{"compound": "MgV8O20", "space_group": "Pm", "method": "r2SCAN+U+rVV10", "volume per atom [A^3/atom]": 12}
{"compound": "ZnO0.929Se0.071", "space_group": "P63mc", "system": "random solid solution", "method": "r2SCAN", "volume per atom [A^3/atom]": 12}
{"compound": "V2O4.625Te0.375", "space_group": "Pmmn", "system": "random solid solution", "method": "r2SCAN+rVV10", "remark": "The cell didn't keep the structure that is given, since its atoms moved up to 1.3 Å from their sites, so its values are those of a distorted form", "volume per atom [A^3/atom]": 14}
{"compound": "VF4", "space_group": "Pmna", "method": "r2SCAN+U+rVV10", "volume per atom [A^3/atom]": 12, "measured": "VF4 (P21/c): volume 12.83 Å³/atom (diffraction)"}